DFT results

DFT-r2SCAN run on hexagonal Co2Ge (P63/mmc), no spin finished: atomic volume = 11.2 Å³/atom
DFT-r2SCAN run on NbVW2 (Immm) finished: atomic volume = 15.7 Å³/atom
DFT-r2SCAN run on LiCa2FeN2 (P42/mnm) finished: atomic volume = 15.7 Å³/atom
r2SCAN+rVV10 run on CdS (P63mc) finished: atomic volume = 25.0 Å³/atom [measured: CdS (F-43m): volume 24.81 Å³/atom (diffraction)]
r2SCAN+rVV10 run on calcium chloride hydroxide (Ca(OH)Cl) (P63mc) finished: atomic volume = 15.6 Å³/atom
r2SCAN+rVV10 run on NaAg4F5 (I4/mmm) finished: atomic volume = 14.0 Å³/atom
r2SCAN+U run on CaNiPd3O8 (R-3m) finished: atomic volume = 13.4 Å³/atom
DFT-r2SCAN run on Tb3GaO6 (Cmc21) finished: atomic volume = 13.4 Å³/atom [measured: volume 13.64 Å³/atom (diffraction)]
DFT-r2SCAN run on TbNiB4 (I4/mmm) finished: atomic volume = 10.0 Å³/atom
r2SCAN+rVV10 run on Zn2GeSiN4 (P21) finished: atomic volume = 10.7 Å³/atom
r2SCAN+rVV10 run on Fe2Al2Se5 (P-3m1) finished: atomic volume = 22.0 Å³/atom
r2SCAN+rVV10 run on Ba19In9N9 (C2/m) finished: atomic volume = 30.6 Å³/atom [measured: volume 31.00 Å³/atom (293 K, diffraction)]
DFT-r2SCAN run on Ga7AlAs8 (F-43m) finished: atomic volume = 22.8 Å³/atom
DFT-r2SCAN run on RbGdO2 (R-3m) finished: atomic volume = 17.7 Å³/atom [measured: volume 17.79 Å³/atom (diffraction)]
HSEsol run on TlAg3Cu4Al8Te16 (I-4) finished: atomic volume = 29.1 Å³/atom
DFT-r2SCAN run on Hf24ZnGe15 (Imm2) finished: atomic volume = 18.7 Å³/atom